{"formula": "Mg2 O8 Ti3", "sg": "#12", "xc": "r2SCANh", "static dielectric constant": 50.7}
{"formula": "WC-type MoN", "sg": "#187", "experiment": "MoN (P63mc): band gap = 0 eV (a metal, no gap)", "xc": "r²SCAN", "computed band gap [eV]": 0.00}
{"formula": "Cs5Co9CuAs10", "sg": "P-1", "xc": "r²SCAN", "magnetic moment [μB per atom]": 0.00}
{"formula": "YMgIn3SnN6", "sg": "P3", "xc": "r²SCAN", "magnetic moment [μB per atom]": 0.00}